Simulation summary

1. Cd2AsCl in P3m1, no. 156, ε_biax = +1.2% in the (0001) plane: PET-OMAD-S+D3(BJ) (machine-learned potential) (remark: doubtful: it relaxed to a cell whose proportions differ from the given one's by over 8%; without LO-TO splitting) highest Γ-point phonon frequency 213 cm⁻¹
2. InBP2 in P-4m2: GGA-PBEsol (remark: without LO-TO splitting) highest Γ-point phonon frequency 638 cm⁻¹
3. B2 ZrRu in Pm-3m, +1.2% biaxial strain in the (001) plane: r²SCAN (remark: without LO-TO splitting) highest Γ-point phonon frequency 180 cm⁻¹
4. scandium orthoaluminate (ScAlO3) in C2/m, no. 12: MACE-MPA-0 (machine-learned potential) (remark: without LO-TO splitting) highest Γ-point phonon frequency 727 cm⁻¹
5. zinc(II) oxide (ZnO) in F-43m, no. 216, ε_biax = -1.5% in the (110) plane: PET-OMat-S (machine-learned potential) (remark: without LO-TO splitting) highest Γ-point phonon frequency 377 cm⁻¹ [measured: unstrained ZnO (P63mc): highest zone-centre phonon = 551.7 cm⁻¹ (single crystal, 10 K, inelastic neutron scattering)]
6. CdSc2O4 in Fd-3m, on the lattice of CdIn2O4: MACE-MPA-0 (machine-learned potential) (remark: without LO-TO splitting) highest Γ-point phonon frequency 535 cm⁻¹
7. fluorite-type platinum dialuminide in Fm-3m, no. 225: GGA-PBEsol (remark: without LO-TO splitting) highest Γ-point phonon frequency 298 cm⁻¹
8. ordered Cd0.5Hg0.5Te in P-4m2, no. 115: GGA-PBE (remark: without LO-TO splitting) highest Γ-point phonon frequency 148 cm⁻¹